Simulation summary

Q: What does PW91 give for AgInAsCl (I212121) (+2% biaxial strain in the (001) plane, other dimensions held)?
A: The calculated band gap is 0.18 eV.

Task: estimate the HSE06 result for AlGaIn2N4 (P3m1, no. 156) (at 3 GPa).
Answer: calculated band gap 1.58 eV

Task: estimate the HSE06@PBE result for cubic perovskite PbSnO3 (Pm-3m).
Answer: calculated band gap 3.08 eV
In the lab, PbSnO3 (Fd-3m) shows a band gap of 2.8 eV (powder, UV-vis diffuse reflectance).

Task: estimate the PBEsol result for MnIr (Pm-3m, no. 221) (on the lattice of IrAl).
Answer: calculated band gap 0.00 eV

Q: What does GW (G0W0 from PBE) give for layered LiCoO2 (R-3m)?
A: The calculated band gap is 2.06 eV.

Q: What does PBE give for a 2D sheet of FeRuBr6 (+1.6% biaxial strain in its plane)?
A: The calculated band gap is 0.00 eV.

Q: What does revPBE+D3(BJ) give for silicon dioxide (C2, no. 5)?
A: The calculated band gap is 6.89 eV.
Experiment gives SiO2 (phase not stated) a band gap of 9.0 eV (indirect).

Task: estimate the PBE result for In2NAs (P-4m2, no. 115) (on the lattice of In2NP).
Answer: calculated band gap 0.00 eV